First-principles data

With PBEsol+DMFT at 600 K with a fixed double counting, we obtain for hexagonal RuFe3Nb2 [P63/mmc] (double counting: fixed, bands: pbesol, kelvin: 600) a minimum of the magnetic-ion character at the VBM and at the CBM (DMFT, 0 if gapless or if the gap is set by a wide band) of 0.00 %.
With r2SCAN+U, we obtain for double perovskite WNiCa2O6 a cell volume per atom of 11.5 Å³ per atom. When WNiCa2O6 (P21/c) is measured, the volume is 11.50 Å³/atom (diffraction).
Calculations on PdGe2 [Pnnm] with r2SCAN yield a net magnetization of 0.00 μB per atom.
Calculations on trigonal CaMg2N2 (calcium magnesium nitride) [P-3m1] with r2SCAN yield a modulus of elasticity in shear of 82 GPa and a Young's modulus E of 198 GPa.
With PBEsol, we obtain for tetragonal Co4VH5 [I4/m] a maximum magnetic moment on an individual atom of 0.45 Bohr magnetons, a saturation magnetic polarisation Js of 0.28 T and a magnitude of the spin polarisation of the Fermi-level density of states of 75 %.
Calculations on hexagonal Rh4Mn3O11H [P-6m2] with r2SCAN yield a compression modulus of 224 GPa.
With r2SCAN, we obtain for orthorhombic MgY2O4 [Imm2] an E_form of -3.54 eV/atom.
Calculations on tetragonal InFeBiTe4 [P4/nmm] with r2SCAN+rVV10 yield a ρ_calc of 6.76 g/cm3, an energy above the convex hull of competing phases of 134 meV/atom, an E_coh per atom of 3.02 eV/atom and a total DOS at the Fermi energy of 0.42 per eV per atom.
With r2SCAN, we obtain for orthorhombic CoFeSi [Pnma] a ρ_calc of 7.16 g/cm3, an energy above the convex hull of competing phases of 193 meV/atom, an E_coh per atom of 4.88 eV/atom and a total DOS at the Fermi energy of 0.47 per eV per atom.
With r2SCAN, we obtain for tetragonal Fe4Nb2Hf2Ge3Si4 [I4/mmm] a ρ_calc of 8.56 g/cm3, an energy above the convex hull of competing phases of 17 meV/atom, an E_coh per atom of 5.46 eV/atom and a total DOS at the Fermi energy of 0.33 per eV per atom.
With r2SCAN, we obtain for Be4Ge5As6Po [F-43m] a modulus of elasticity in shear of 54 GPa and a Young's modulus E of 130 GPa.
With r2SCAN+rVV10, we obtain for In23C40F37 [P1] a net magnetization of 0.00 μB per atom.
Calculations on the (11-20) surface of FrK2As [P63cm] with r2SCAN (remark: perhaps lowered by a distortion) yield a γ_surf of 0.18 J m⁻².
With r2SCAN, we obtain for orthorhombic Pd14Co2S7(111) surface [Fmm2] a γ_surf of 1.10 J m⁻².
Calculations on monoclinic VLa2Te4 [P21/m] with r2SCAN+rVV10 yield a theoretical bandgap energy of 0.57 eV.
Calculations on AlBN2 [Pm] with r2SCAN yield a theoretical bandgap energy of 1.96 eV.
Calculations on the (11-20) surface of AlSiCN [P3m1] with r2SCAN yield a γ_surf of 2.66 J m⁻².
Calculations on monoclinic Mg2Y2BaC3 [Pm] with r2SCAN yield a cell volume per atom of 23.0 Å³ per atom.
Calculations on tetragonal Ga8IrCo4 [P4/mmm] with r2SCAN yield a net magnetization of 0.00 μB per atom.
With r2SCAN, we obtain for Zr2WRe3 [P63/mmc] an E_form of -0.34 eV/atom.
Calculations on Fe2CuAl3 [P4/mmm] with PBEsol yield a modulus of elasticity in shear of 91 GPa and a Young's modulus E of 231 GPa.
With r2SCAN, we obtain for monoclinic NiBaC [P21/m] a net magnetization of 0.07 μB per atom.
Calculations on Ag2AlIO6 [Fm-3m] with r2SCAN+rVV10 yield a ρ_calc of 7.15 g/cm3, an energy above the convex hull of competing phases of 175 meV/atom and an E_coh per atom of 3.77 eV/atom.
With r2SCAN+D4, we obtain for trigonal TeSe2 [P31] a cell volume per atom of 30.0 Å³ per atom.